Computed values

Ge1 Se2 in No. 12 by PBE0 → calculated widest gap near the Fermi level 2.559 eV, calculated gap between filled and empty levels 2.559 eV; vs lab value: Ge1 Se2 (P21/c): band gap = 2.74 eV (at an unstated temperature)
Mn1 Ta2 in No. 139 by DFT-PBEsol → density of states within about 0.2 eV of the Fermi level 0.393 states/eV per atom, mean Fermi velocity 6.192 10⁵ m/s, shear modulus (Hill average) 100.7 GPa, Young's modulus (Hill average) 265.2 GPa, elastic constant C11 421.8 GPa, elastic constant C12 136.9 GPa
As4 Be1 Sn2 Zn1 (100) in No. 121, 5.8 Å film by DFT-PBEsol → surface energy 0.79 J/m²
As1 Cs1 Zn1 in No. 187, neutral zinc vacancy, 36-atom cell, from the pure elements by SOGGA (remark: doubtful: it includes the strain energy of another functional's geometry) → formation energy 1.96 eV
Al3 Ni1 Rh1 Ru1 in No. 99 by N12 → formation energy -0.84 eV per atom
Cu1 Ga1 In2 in No. 123 by DFT-HSE06 (remark: doubtful: it includes the strain energy of another functional's geometry) → energy of mixing from In3Ga and Cu3Ga in the Pm-3m structure 143.8 meV/atom
ordered Ta0.5Nb0.5Ru2Co in No. 123, neutral tantalum vacancy, 32-atom cell by DFT-HSE06 → density of states within about 0.4 eV of the Fermi level 0.834 states/eV per atom
In8 Rh1 Sc2 in No. 123, neutral native indium interstitial, 33-atom cell by HSEsol → density of states within about 0.4 eV of the Fermi level 0.353 states/eV per atom
C3 N6 Y2 in No. 2, yttrium-site gold, 1 in 6 by GW (G₀W₀@r²SCAN) (remark: doubtful) → calculated widest gap near the Fermi level 1.682 eV
S2 Se2 Sn1 Zr1 in No. 12, nanosheet, 2 layers by r²SCAN+rVV10 → ionization energy 6.52 eV
Mg1 Ru2 V1 in No. 123 by DFT-HSE06 (remark: doubtful: it includes the strain energy of another functional's geometry) → formation energy -0.38 eV per atom
triclinic hilgardite (Ca2H2B5O10Cl) in No. 1, neutral hydrogen vacancy (site 1 of 2), 40-atom cell by DFT-r2SCAN → mean outward shift of the defect site's first shell of neighbours -0.220 Å, largest shift of a host atom 0.803 Å
In1 La1 Pd1 Pt1 (10-10) in No. 186, 4.0 Å film by DFT-PBEsol → density of states within about 0.2 eV of the Fermi level 0.694 states/eV per atom
YZnPS in R-3m, sheet, 1 layer by HISS → calculated smallest direct gap 2.384 eV, hole mass (harmonic mean over directions) 0.229 m_e
Al3 Zn1 in No. 12, zinc-site gallium, 1 in 9 by DFT-r2SCAN → density of states within about 0.4 eV of the Fermi level 0.344 states/eV per atom
AgCu2O4 in C2/c, F substituting for O, 1 in 16 by DFT-HSE06 → substitution energy -1.62 eV
Co5 Ni6 Pt3 in No. 156 by DFT-HSE06 (remark: doubtful: the cell isn't fully relaxed) → density of states within about 0.4 eV of the Fermi level 0.425 states/eV per atom, spin polarisation near the Fermi level -40.87 %, largest spin moment on one atom 2.282 μB
Cu2 La2 Mg1 (101) in No. 127, 3.5 Å film by optPBE-vdW (remark: doubtful: it includes the strain energy of another functional's geometry) → surface energy 1.08 J/m²
HfSnGe2O8 in Imm2, (100) surface, 9.8 Å film by SG4 → ionization energy 6.98 eV
In5As2Sb3 in C2/m by DFT-HSE06 → density of states within about 0.2 eV of the Fermi level 0.455 states/eV per atom
Cd1 I6 Sn2 in No. 12, nanosheet, 1 layer by HSE06+D3 → ionization energy 6.22 eV
C1 Co2 Cr1 Ga1 in No. 123, neutral carbon vacancy, 30-atom cell by DFT-r2SCAN → density of states within about 0.4 eV of the Fermi level 0.565 states/eV per atom, spin polarisation near the Fermi level -30.03 %, net spin moment of the cell 24.44 μB, largest spin moment on one atom 2.265 μB
Mg2 S1 Se5 Zn4 in No. 156, neutral zinc-on-magnesium antisite (site 1 of 2), 48-atom cell by B3LYP+SOC → calculated widest gap near the Fermi level 2.770 eV, calculated gap between filled and empty levels 2.770 eV
Pd6 Sn1 Te2 in No. 107 by MACE-MPA-0 (machine-learned potential) → volume 19.4 Å³ per atom
cubic ZrC, zirconium-site cadmium, 25% Cd by DFT-HSE06 → density of states within about 0.4 eV of the Fermi level 0.241 states/eV per atom
Nb2 Pd1 (100) in No. 69, 9.0 Å film by vdW-DF2 (remark: doubtful: it includes the strain energy of another functional's geometry) → surface energy 1.89 J/m²
Mg2Rh2Zn in P4/mbm, (100) surface, 12.9 Å film by DFT-r2SCAN (remark: doubtful) → density of states within about 0.2 eV of the Fermi level 0.353 states/eV per atom
Ge1 Ta1 Ti1 in No. 139 by DFT-r2SCAN → volume 17.1 Å³ per atom
Se10 Sn1 Zr4, nanosheet by DFT-PBEsol → ionization energy 5.65 eV
Ge2 Pt1 Zr6 in No. 157 by DFT-PBEsol → density of states within about 0.4 eV of the Fermi level 0.959 states/eV per atom
Co3 Ir1 Mo1 Ni3 in No. 115, neutral molybdenum vacancy, 32-atom cell by DFT-r2SCAN → density of states within about 0.4 eV of the Fermi level 0.971 states/eV per atom, spin polarisation near the Fermi level -23.11 %, net spin moment of the cell 27.38 μB, largest spin moment on one atom 1.963 μB
NaHgPS4 in I-4, (100) surface, 15.9 Å film by DFT-PBEsol → mean distance to the nearest neighbour 2.210 Å, distance between the film's outermost nuclei 14.64 Å, shortest distance between two atoms 1.979 Å